Calculated properties

| Compound | Space group | Case | Functional | Remark | Result | expt. |
|---|---|---|---|---|---|---|
| KFeO₂ | #71 | - | r²SCAN+U | - | E_f -1.68 eV atom⁻¹ | KFeO2 (Pbca): formation enthalpy -691 kJ/mol (298 K, thermochemical tables) |
| FeCrO3 | R-3 | - | DFT (r2SCAN) | - | maximum atomic magnetic moment μ_max 3.77 μB; net magnetization 0.47 T; magnetic energy difference ΔE = E_other − EFM (lowest-energy other order) -209 meV per magnetic atom | - |
| LaCoSb₂ | #129 | - | DFT (r2SCAN) | - | noncollinear (NCL) energy gain ΔE vs. the lowest collinear (CL) state 0.0 meV per magnetic atom; noncollinear stabilization energy with the crystal structure held fixed 0.0 meV per magnetic atom; energy gain of noncoplanar order over the lowest coplanar or collinear state 0.0 meV per magnetic atom; stabilisation energy of the lowest-energy order found (collinear or non-collinear) with respect to the candidate's own magnetic order 0.0 meV per magnetic atom; m_net per magnetic atom (spins free to rotate) 0.00 μB; μ₀M (noncollinearity allowed) 0.00 T | - |
| Bi₂Si₃O₉ | #176 | - | DFT (r2SCAN) | - | bulk elastic modulus 58 GPa | - |
| Cs4AsH | C2/c | - | DD-r²SCANH with spin-orbit coupling | - | theoretical band gap 1.17 eV | - |
| Ba2NiUO6 | Fm-3m | - | hybrid DFT (HSE06) | - | theoretical band gap 3.18 eV | - |
| Sc₆Ni₂Ru | #71 | - | DFT (r2SCAN) | the magnetic order is undecided | maximum atomic magnetic moment μ_max 0.08 μB; net magnetization 0.04 T; modulus of the electron spin polarization P(EF) 5 %; magnetic energy difference ΔE = E_other − EFM (lowest-energy other order) 2 meV per magnetic atom | - |
| Cu₆MgO₈ | #225 | - | PBEsol+DMFT at 600 K, paramagnetic | - | DMFT mass enhancement 2.74; DMFT Sommerfeld coefficient Cel/T per formula unit 43.1 mJ/(mol K²); largest instantaneous local magnetic moment along one axis from DMFT 0.87 μB; largest screened local moment along one axis from paramagnetic DMFT 0.36 μB; Eg (DMFT, paramagnetic) 0.0 eV | - |
| HfV₂O₇ | #205 | (100) facet | r²SCAN+U | - | surface formation energy 0.56 J/m² | - |
| Ba₂SiSe₃S | #4 | - | r²SCAN+rVV10 | - | G-modulus 18 GPa; Young's modulus of elasticity 46 GPa | - |
| MnAs₂O₄ | #135 | - | r²SCAN+U | - | net magnetic moment μ 0.00 Bohr magnetons per atom | - |
| PON₉ | #14 | - | DD-r²SCANH | - | theoretical band gap 7.81 eV | - |
| Sr₂O(CN₂) | #166 | - | diffusion Monte Carlo on cohesion (with LDA's fixed nodes) | - | cohesive energy E_coh from diffusion quantum Monte Carlo 5.51 eV atom⁻¹ | - |
| NiWO4 | P2/c | u: 7.1, double counting: following, bands: r2scan, kelvin: 600 | r²SCAN+DMFT at 600 K with U = 7.1 eV, paramagnetic | - | Eg (DMFT, paramagnetic) 3.3 eV; largest screened local moment along one axis from paramagnetic DMFT 1.82 μB; largest instantaneous local magnetic moment along one axis from DMFT 1.87 μB | NiWO4 (wolframite, P2/c): band gap 2.97 eV |
| Sc2Ti2O7 | C2/m | - | DFT (r2SCAN) | - | net magnetic moment μ 0.00 Bohr magnetons per atom | - |
| B20 CoGe | P213 | - | DFT (r2SCAN) | - | E_f -0.02 eV atom⁻¹ | - |